Calculated properties

PBEsol predicts that Pt3Ni3GeSi2 in I-4m2 has an electronic density of states near the Fermi level (within about 0.2 eV) of 0.317 states/eV per atom.
PBEsol predicts that an ultrathin sheet of TlI has a min. optical phonon freq. at Γ (imag. as negative) of 19.65 cm-1.
PET-MAD-S 1.6 (machine-learned potential) gives GaAs a V/N of 22.8 Å3/atom. As measured, it has a volume of 22.59 Å³/atom (diffraction).
PBE gives Bi4PO4I in C2/m (remark: doubtful) a mh* (harmonic average over directions) of 0.600 m_0.